DFT (r2SCAN) run on Ti2GeN in P63/mmc, (20-21) surface finished: surface energy per unit area = 1.63 J m⁻²
hybrid DFT (HSE06) run on Sc2OSe2 in C2/m finished: formation enthalpy = -2.50 eV per atom
DFT (r2SCAN) run on PbFeCo2 (111) in Fm-3m finished: work function = 3.77 eV
r2SCAN+D4 run on As2TeSe6 (111) in C2/m finished: surface energy per unit area = 0.20 J m⁻²
hybrid DFT (HSE06) run on SnBeAg2S4 in I-4 finished: computed lowest direct bandgap = 2.14 eV, theoretical density = 4.60 g/cm^3, energy above the convex hull of competing phases = 1 meV atom⁻¹
hybrid DFT (HSE06) run on Tl3GeTe3 in P-1 finished: computed lowest direct bandgap = 1.05 eV
DFT (r2SCAN) run on PrNi2Ge2 in I4/mmm, (105) surface, no spin finished: surface energy per unit area = 1.28 J m⁻²
DFT (r2SCAN) run on GeSiS3 in P21/c finished: formation enthalpy = -0.55 eV per atom
DFT (r2SCAN) run on MgGa2SnN4 in I-4, (100) surface finished: surface energy per unit area = 2.16 J m⁻²
DFT (r2SCAN) run on MgHf5N5 in C2/m, (101) surface finished: work function = 2.66 eV
DFT (r2SCAN) run on AuK2P in Cmcm finished: shear modulus G = 11 GPa, modulus of elasticity = 30 GPa
hybrid DFT (HSE06) run on CrCa3N4 in Pmn21 finished: minimum vertical separation between the two lowest conduction bands near the CBM (HSE06, up to 5 eV) = 0.02 eV
HSE06, as a correction to r2SCAN+rVV10 run on Ga2Cu2Te3Se (11-1) in C2 finished: ionisation potential at the HSE06 level = 5.25 eV, electron affinity χ calculated with HSE06 = 3.91 eV
DFT (r2SCAN) run on Sc3SiTe2 in R-3m finished: shear modulus G = 44 GPa, modulus of elasticity = 109 GPa
the study of a defect (r2SCAN, against HSE06's band edges) run on Zn2TiO4 in P4322, Ti vacancy finished: E_form (mid-gap Fermi level, growth conditions favoring the defect) = 4.54 eV
r2SCAN+rVV10 run on ZnCd3S4 in P-43m finished: shear modulus G = 19 GPa, modulus of elasticity = 53 GPa
r2SCAN+rVV10 run on LuNaTe2 in R-3m finished: shear modulus G = 24 GPa, modulus of elasticity = 58 GPa
DFT (r2SCAN) run on ZnAu5La in Pnma finished: computed energy band gap = 0.00 eV
HSE06, as a correction to r2SCAN+rVV10 run on GaInSe3 (11-20) in P61 (remark: about 0.3 eV less on a face of like energy) finished: ionisation potential at the HSE06 level = 6.43 eV, electron affinity χ calculated with HSE06 = 4.11 eV
hybrid DFT (HSE06) run on Li6TeO6 in R-3 finished: atomic volume = 9.8 A^3/atom; vs measured: volume 9.70 Å³/atom (diffraction)
DFT (r2SCAN) run on Y3Ge5 in Fdd2 finished: atomic volume = 21.5 A^3/atom
r2SCAN+rVV10 run on FeZn23Cd8Te32 in P-42m (remark: the magnetic order is undecided) finished: largest atom-resolved magnetic moment = 3.36 μ_B, μ_0M_s = 0.00 T, magnetic energy difference ΔE = E_other − E_FM (lowest-energy other order) = -1 meV per magnetic atom
DFT (r2SCAN) run on Hf4N3 (10-14) in R3m finished: surface energy per unit area = 2.05 J m⁻²
DFT (r2SCAN) run on HoPt7 in Fm-3m, (111) surface finished: r2SCAN molecular adsorption energy of N2 = -0.36 eV